Computed values

At the r2SCAN level, an isolated sheet of copper(II) chloride (CuCl2) (+1.5% in-plane uniaxial strain perpendicular to the shortest lattice vector) (remark: doubtful) shows a net magnetic moment μ of 0.3 μB/atom.
At the PBE+U level, NaMnPbO4 [Cmcm, #63] shows a net magnetic moment μ of 0.3 μB/atom.
According to rev-vdW-DF2, Cr2AsBr2I [Pmm2, #25] (same cell size and shape as Cr2PBr2I) has a net magnetic moment μ of 1.0 μB/atom.
At the PBE level, HfWV2O8 [Cmmm, #65] (in the ferromagnetic phase) shows a net magnetic moment μ of 0.3 μB/atom.
According to PBEsol0, Bi2FeAlO6 [R3] (remark: not the ground state) has a net magnetic moment μ of 0.5 μB/atom.
According to PBE+U, ordered K0.5Na3.5MnO3 [C2/m, #12] has a net magnetic moment μ of 0.0 μB/atom.
According to RPBE, MnPdAs [P-62m, #189] has a net magnetic moment μ of 1.3 μB/atom.
According to LAK, TiMoCu [F-43m] has a net magnetic moment μ of 1.0 μB/atom.
According to LDA, PtFe [I41/amd] has a net magnetic moment μ of 1.6 μB/atom. In experiments on PtFe (P4/mmm), the saturation moment per atom is 1.7 μB (magnetization).
According to PBE+U, TiMn4Fe3O12 [Im-3, #204] has a net magnetic moment μ of 1.3 μB/atom.
According to r2SCAN, NbZrTiO6 [P3m1] has a net magnetic moment μ of 0.1 μB/atom.
According to PBE, L12 Pd3Fe [Pm-3m, #221] has a net magnetic moment μ of 1.1 μB/atom. When it is measured, the saturation moment per atom is 1 μB (Cu3Au type, approximate value).
At the vdW-DF level, MnFeNi6 [P4/mmm, #123] shows a net magnetic moment μ of 1.2 μB/atom.
At the PBEsol level, LaMn4Al8 [I4/mmm] (-1.5% biaxial strain in the (001) plane) shows a net magnetic moment μ of 0.6 μB/atom.
At the revPBE level, MnZn3 [P4/mmm] (+0.75% biaxial strain in the (100) plane) shows a net magnetic moment μ of 0.0 μB/atom.
According to LDA, Sr2ZrRuO6 [I4/m, #87] has a net magnetic moment μ of 0.2 μB/atom.
At the r2SCAN level, Ru3Ir2Co [P-3m1, #164] shows a net magnetic moment μ of 0.4 μB/atom.
At the PBE level, Sr2CoMnO5 [P4/mmm, #123] (+2.4% axial strain along [001] at fixed cross-section) shows a net magnetic moment μ of 0.6 μB/atom.
At the PBEsol level, Co3Fe2Ni5 [P4/mmm, #123] shows a net magnetic moment μ of 1.4 μB/atom.
At the PBEsol level, CsMoH3 [Pm-3m, #221] shows a net magnetic moment μ of 0.6 μB/atom.
At the r2SCAN level, CuMnRh2F12 [P-1, #2] (remark: not the ground state) shows a net magnetic moment μ of 0.3 μB/atom.
At the HSEsol level, Li3SbNi2O6 [C2/c, #15] shows a net magnetic moment μ of 0.3 μB/atom.
At the r2SCAN level, MnFePtNi9 [P4mm, #99] (biaxially strained by -2.4% in the (110) plane) shows a net magnetic moment μ of 1.1 μB/atom.
According to PBE, a sheet of TiBr3 has a net magnetic moment μ of 0.2 μB/atom.
At the PBEsol level, EuSrVO4 [I4mm, #107] (uniaxial strain ∥ [100]: +2%) shows a net magnetic moment μ of 1.1 μB/atom.
At the r2SCAN level, Ni3Fe2GeO8 [P63mc] shows a net magnetic moment μ of 0.3 μB/atom.
At the PBEsol level, Fe2Pt3Ni3 [Pmmm] shows a net magnetic moment μ of 1.2 μB/atom.
At the PW91 level, CoAg3 [Pmm2, #25] shows a net magnetic moment μ of 0.4 μB/atom.
At the PBE+D3(BJ) level, Zr3V2S2Se8 [P3m1, #156] shows a net magnetic moment μ of 0.1 μB/atom.
According to PBEsol, NaCoZr2F11 [C2/m, #12] (uniaxial strain ∥ [010]: +2%) has a net magnetic moment μ of 0.2 μB/atom.
According to PBEsol, VNbO4 [Cmmm, #65] (uniaxial strain ∥ [100]: +1.2%) has a net magnetic moment μ of 0.3 μB/atom.
According to LDA, CrPdOSe [Cm, #8] (+2.25% [010]/[100] shear strain) has a net magnetic moment μ of 0.0 μB/atom.